{"formula": "Ga4BAs5", "sg": "R3m", "xc": "r²SCAN", "lattice parameter a [angstrom]": 3.894, "c [angstrom]": 47.88, "crystal density [g cm⁻³]": 5.264, "nearest-neighbor distance averaged over all atoms [angstrom]": 2.335}
{"formula": "ordered Sn₀.₅Ge₀.₅S₀.₂₅Se₀.₇₅", "sg": "R3m", "case": "uniaxial [11-20] strain of +1.5%", "xc": "r²SCAN", "lattice parameter a [angstrom]": 4.021, "c [angstrom]": 43.05, "crystal density [g cm⁻³]": 5.335, "nearest-neighbor distance averaged over all atoms [angstrom]": 2.692, "minimum first-shell coordination distance d_min of Sn [angstrom]": 2.689, "first-shell Sn bond distance (max.) [angstrom]": 3.329}
{"formula": "Au-Cu-Ga compound AuCu₅Ga₂", "sg": "I4/mmm", "xc": "r²SCAN", "lattice parameter a [angstrom]": 5.363, "c [angstrom]": 7.268, "crystal density [g cm⁻³]": 10.39, "nearest-neighbor distance averaged over all atoms [angstrom]": 2.626}
{"formula": "zinc tin phosphide", "sg": "P-4m2", "xc": "r²SCAN", "lattice parameter a [angstrom]": 4.002, "c [angstrom]": 5.631, "crystal density [g cm⁻³]": 4.529, "nearest-neighbor distance averaged over all atoms [angstrom]": 2.412, "minimum first-shell coordination distance d_min of Sn [angstrom]": 2.523, "first-shell Sn bond distance (max.) [angstrom]": 2.523, "measured": "ZnSnP2 (chalcopyrite, I-42d): density = 4.52 g/cm³ (298 K, X-ray)"}
{"formula": "ScGaAlN3", "sg": "I4mm", "case": "at 10 GPa", "xc": "r²SCAN", "lattice parameter a [angstrom]": 3.014, "c [angstrom]": 12.49, "crystal density [g cm⁻³]": 5.377, "nearest-neighbor distance averaged over all atoms [angstrom]": 2.010, "minimum first-shell coordination distance d_min of Al [angstrom]": 1.958, "first-shell Al bond distance (max.) [angstrom]": 2.131}
{"formula": "beta-AuSe", "sg": "C2/m", "case": "+0.5% uniaxial strain along [001]", "xc": "r2SCAN+D3(BJ)", "lattice parameter a [angstrom]": 8.324, "b [angstrom]": 3.683, "c [angstrom]": 6.386, "crystal density [g cm⁻³]": 9.729, "nearest-neighbor distance averaged over all atoms [angstrom]": 2.446, "minimum first-shell coordination distance d_min of Se [angstrom]": 2.429, "measured": "AuSe (C2/m): a = 8.355, b = 3.663, c = 6.262 Å (X-ray diffraction, on the paper's own axes)"}
{"formula": "ordered In₀.₂₅Ga₀.₇₅P₀.₂₅Sb₀.₇₅", "sg": "P3m1", "case": "uniaxial [0001] strain of -1%", "xc": "r²SCAN", "lattice parameter a [angstrom]": 4.288, "c [angstrom]": 14.05, "crystal density [g cm⁻³]": 5.344, "nearest-neighbor distance averaged over all atoms [angstrom]": 2.570, "minimum first-shell coordination distance d_min of Ga [angstrom]": 2.373, "first-shell Ga bond distance (max.) [angstrom]": 2.657}
{"formula": "lead bismuth oxybromide", "sg": "I4mm", "xc": "r²SCAN", "lattice parameter a [angstrom]": 3.976, "c [angstrom]": 13.13, "crystal density [g cm⁻³]": 8.452, "nearest-neighbor distance averaged over all atoms [angstrom]": 2.529}
{"formula": "PbIn₂Br₂I₂", "sg": "C2/m", "case": "(100)-plane biaxial strain: +1.6%", "xc": "r²SCAN", "lattice parameter a [angstrom]": 15.93, "b [angstrom]": 4.542, "c [angstrom]": 8.353, "crystal density [g cm⁻³]": 5.086, "nearest-neighbor distance averaged over all atoms [angstrom]": 3.183, "minimum first-shell coordination distance d_min of Pb [angstrom]": 3.069}
{"formula": "silver copper indium telluride AgCuIn₂Te₄", "sg": "I-42m", "case": "(001)-plane biaxial strain: +1%", "xc": "r²SCAN", "lattice parameter a [angstrom]": 6.434, "c [angstrom]": 12.50, "crystal density [g cm⁻³]": 5.851, "nearest-neighbor distance averaged over all atoms [angstrom]": 2.673, "minimum first-shell coordination distance d_min of Cu [angstrom]": 2.583, "first-shell Cu bond distance (max.) [angstrom]": 2.583}
{"formula": "ordered In₀.₂₅Al₀.₇₅As₀.₅Sb₀.₅", "sg": "R3m", "case": "(0001)-plane biaxial strain: -1.5%", "xc": "HSE", "lattice parameter a [angstrom]": 4.202, "c [angstrom]": 42.16, "crystal density [g cm⁻³]": 4.551, "nearest-neighbor distance averaged over all atoms [angstrom]": 2.552, "minimum first-shell coordination distance d_min of As [angstrom]": 2.450, "first-shell As bond distance (max.) [angstrom]": 2.650}
{"formula": "ordered Mg₀.₂₅Zn₀.₇₅O", "sg": "P3m1", "case": "uniaxial [0001] strain of +0.75%", "xc": "r²SCAN", "lattice parameter a [angstrom]": 3.242, "c [angstrom]": 10.45, "crystal density [g cm⁻³]": 4.968, "nearest-neighbor distance averaged over all atoms [angstrom]": 1.974, "minimum first-shell coordination distance d_min of Mg [angstrom]": 1.962, "first-shell Mg bond distance (max.) [angstrom]": 1.980}
{"formula": "ordered Cd₀.₅Hg₀.₂₅Zn₀.₂₅S", "sg": "Pmm2", "xc": "HSE", "lattice parameter a [angstrom]": 4.071, "b [angstrom]": 8.172, "c [angstrom]": 5.792, "crystal density [g cm⁻³]": 5.335, "nearest-neighbor distance averaged over all atoms [angstrom]": 2.453}
{"formula": "Sn₃Si₄C₃", "sg": "R3m", "case": "(0001)-plane biaxial strain: +2%", "xc": "r²SCAN", "lattice parameter a [angstrom]": 3.726, "c [angstrom]": 46.13, "crystal density [g cm⁻³]": 4.530, "nearest-neighbor distance averaged over all atoms [angstrom]": 2.076, "minimum first-shell coordination distance d_min of Sn [angstrom]": 2.271, "first-shell Sn bond distance (max.) [angstrom]": 2.816}
{"formula": "HfSiC2", "sg": "P63mc", "case": "at 2.5 GPa", "xc": "r²SCAN", "lattice parameter a [angstrom]": 3.344, "c [angstrom]": 10.68, "crystal density [g cm⁻³]": 7.405, "nearest-neighbor distance averaged over all atoms [angstrom]": 1.938, "minimum first-shell coordination distance d_min of Hf [angstrom]": 2.071, "first-shell Hf bond distance (max.) [angstrom]": 2.223}
{"formula": "magnesium lead tin selenide Mg₂PbSnSe₄", "sg": "Pmm2", "xc": "HSE", "lattice parameter a [angstrom]": 4.035, "b [angstrom]": 5.902, "c [angstrom]": 8.299, "crystal density [g cm⁻³]": 5.801, "nearest-neighbor distance averaged over all atoms [angstrom]": 2.780}
{"formula": "Y-Pd-Zn compound Y₃PdZn₂", "sg": "P4/mmm", "xc": "r²SCAN", "lattice parameter a [angstrom]": 3.546, "c [angstrom]": 10.57, "crystal density [g cm⁻³]": 6.293, "nearest-neighbor distance averaged over all atoms [angstrom]": 3.048}
{"formula": "GaMo₂C MAX phase", "sg": "P6₃/mmc", "case": "(0001)-plane biaxial strain: +1%", "xc": "r²SCAN", "lattice parameter a [angstrom]": 3.085, "c [angstrom]": 12.95, "crystal density [g cm⁻³]": 8.513, "nearest-neighbor distance averaged over all atoms [angstrom]": 2.275, "minimum first-shell coordination distance d_min of Ga [angstrom]": 2.746, "first-shell Ga bond distance (max.) [angstrom]": 3.085, "measured": "unstrained GaMo2C (MAX phase, P63/mmc): a = 3.01, c = 13.18 Å; unstrained GaMo2C (P63/mmc): density = 8.79 g/cm³ (theoretical density from lattice parameters)"}
{"formula": "PdS₂Cl₆", "sg": "P-1", "case": "P = 2 GPa", "xc": "HSE06+D3", "lattice parameter a [angstrom]": 4.220, "b [angstrom]": 6.586, "c [angstrom]": 7.979, "crystal density [g cm⁻³]": 3.010, "nearest-neighbor distance averaged over all atoms [angstrom]": 2.090, "minimum first-shell coordination distance d_min of Cl [angstrom]": 1.987}
{"formula": "Ti₃NbSb₂P₂", "sg": "P3m1", "case": "uniaxial [0001] strain of +3%", "xc": "r²SCAN", "lattice parameter a [angstrom]": 3.621, "c [angstrom]": 12.94, "crystal density [g cm⁻³]": 6.123, "nearest-neighbor distance averaged over all atoms [angstrom]": 2.549, "minimum first-shell coordination distance d_min of P [angstrom]": 2.428, "first-shell P bond distance (max.) [angstrom]": 2.480}
{"formula": "Sc2HfGa5", "sg": "I4mm", "xc": "GGA-PBEsol", "lattice parameter a [angstrom]": 6.274, "c [angstrom]": 7.107, "crystal density [g cm⁻³]": 7.324, "nearest-neighbor distance averaged over all atoms [angstrom]": 2.697}
{"formula": "thortveitite (Sc2Si2O7)", "sg": "C2/m", "case": "+3% biaxial strain in the (100) plane", "xc": "r²SCAN", "lattice parameter a [angstrom]": 6.386, "b [angstrom]": 8.754, "c [angstrom]": 4.829, "crystal density [g cm⁻³]": 3.271, "nearest-neighbor distance averaged over all atoms [angstrom]": 1.721, "minimum first-shell coordination distance d_min of O [angstrom]": 1.612, "measured": "Sc2Si2O7 (C2/m): a = 6.505, b = 8.501, c = 4.68 Å (295 K, powder X-ray diffraction, on the paper's own axes); unstrained Sc2Si2O7 (thortveitite, C2/m): density = 3.3 g/cm³"}
{"formula": "ordered CsLaS₀.₅Se₁.₅", "sg": "P3m1", "case": "(0001)-plane biaxial strain: -0.75%", "xc": "r²SCAN", "lattice parameter a [angstrom]": 4.409, "c [angstrom]": 16.68, "crystal density [g cm⁻³]": 4.803, "nearest-neighbor distance averaged over all atoms [angstrom]": 3.150, "minimum first-shell coordination distance d_min of La [angstrom]": 2.940, "first-shell La bond distance (max.) [angstrom]": 3.034}
{"formula": "alpha-cristobalite SiO2", "sg": "P41212", "xc": "GGA-PBEsol", "lattice parameter a [angstrom]": 5.047, "c [angstrom]": 7.037, "crystal density [g cm⁻³]": 2.226, "nearest-neighbor distance averaged over all atoms [angstrom]": 1.620, "min. NN distance for Si [angstrom]": 1.620, "measured": "a = 4.97, c = 6.94 Å (low-cristobalite), density = 2.26 g/cm³ (cristobalite, X-ray density, phase in fly ash sintered at 1200 C, X-ray diffraction)"}